According to r2SCAN meta-GGA, KNiF5 [C2/c] has a cell volume per atom of 13.5 A^3/atom. At the HSE06 hybrid DFT level, tetragonal Rb₂MgTe₄ [I-42d, No. 122] shows a calculated direct band gap of 1.49 eV. At the r2SCAN+rVV10 level, monoclinic TlV₂Cl₅ [P2₁/m, No. 11] shows a maximum local magnetic moment of 2.32 μ_B, a μ0M of 0.00 T and an energy change from FM to the most stable non-FM ordering of -182 meV per magnetic atom. At the r2SCAN meta-GGA level, orthorhombic ZrFeSi [Pnma, No. 62] shows a cell volume per atom of 15.4 A^3/atom. According to r2SCAN meta-GGA, tetragonal Fe₅B₂P [I4/mcm, No. 140] has a maximum local magnetic moment of 2.57 μ_B, a μ0M of 1.67 T, a magnitude of the spin polarization at the Fermi level of 50 % and an energy change from FM to the most stable non-FM ordering of 14 meV per magnetic atom. Experimentally, it has an ordered moment of 1.73 μB (tetragonal, for Fe, magnetization) and a saturation moment per atom of 1.08 μB (tetragonal, extrapolated to 0 K). At the G0W0 from r2SCAN, before the exciton level, orthorhombic CsK₂BO₃ [Pmmn, No. 59] shows a calculated fundamental gap from G0W0 without electron–hole interaction of 5.65 eV. According to r2SCAN meta-GGA, monoclinic YHfF₇ [P2₁/m, No. 11] has an E_f of -4.20 eV atom⁻¹. At the r2SCAN+rVV10 level, NaBeN [P42/mmc] shows an E_f of -0.48 eV atom⁻¹.